Simulation summary

In experiments on unstrained Pt (Fm-3m), the volume is 15.09 Å³/atom (diffraction). We ran HSE06 on platinum (space group R3̄m, #166) (-2% (0001) biaxial strain) and found that its V/N is 14.9 Å³/atom. When Sc₃IrZn₂ (space group I4/mmm, #139) is calculated with PET-OMat-S (machine-learned potential), the V/N is 18.0 Å³/atom. In experiments on unstrained RuGa (Pm-3m), the volume is 13.64 Å³/atom (diffraction). When B2 RuGa (+0.75% (001) biaxial strain) is calculated with PBEsol, the V/N is 13.5 Å³/atom. When Sn6CO2 (space group P-31m) is calculated with r²SCAN+rVV10, the V/N is 19.9 Å³/atom. When Si₂SnGe (space group C2/m, #12) is calculated with BLYP (remark: doubtful: a label or description may not fit the structure that was computed), the V/N is 30.2 Å³/atom. When MoSeTe (space group P3̄m1, #164) is calculated with r²SCAN+D3(BJ), the V/N is 22.8 Å³/atom. We ran PBEsol on BaIn₄As₂ (space group C2/m, #12) and found that its V/N is 27.4 Å³/atom. We ran PBEsol on Hg₂Mn₆S₇Se (space group P3m1, #156) (remark: not the ground state) and found that its V/N is 22.6 Å³/atom. When Sc₄PtAg₃ (space group P4/mmm, #123) is calculated with r2SCAN, the V/N is 19.3 Å³/atom. When SrIr₂Si₂ (space group I4/mmm, #139) (uniaxially strained by -3% along [100]) is calculated with r2SCAN, the V/N is 17.7 Å³/atom. When Nb₂AlN (space group P6₃/mmc, #194) (-1.2% (101̄0) biaxial strain) is calculated with MACE-MPA-0 (machine-learned potential), the V/N is 14.0 Å³/atom. Experimentally, unstrained CrCoPt2 (P4/mmm) has a volume of 13.66 Å³/atom (diffraction). When CrCoPt₂ (space group P4/mmm, #123) (+4.5% (001) biaxial strain) is calculated with HSE12s (remark: doubtful: it relaxed to a cell whose proportions differ from the given one's by over 8%), the V/N is 14.7 Å³/atom. When YPd₆Sb (space group P4/mmm, #123) (uniaxially strained by -2.4% along [001]) is calculated with r2SCAN, the V/N is 16.6 Å³/atom. We ran Stillinger-Weber (force field) on Zn₄Cd₆SeSTe₈ (space group P1, #1) (+1% (001) biaxial strain) and found that its V/N is 30.3 Å³/atom. When Sn3Si2 (space group R3m) is calculated with PET-OMAD-S (machine-learned potential), the V/N is 28.3 Å³/atom. When PtRhCo₈ (space group P4/m, #83) (+1% (001) biaxial strain) is calculated with PBEsol, the V/N is 11.4 Å³/atom.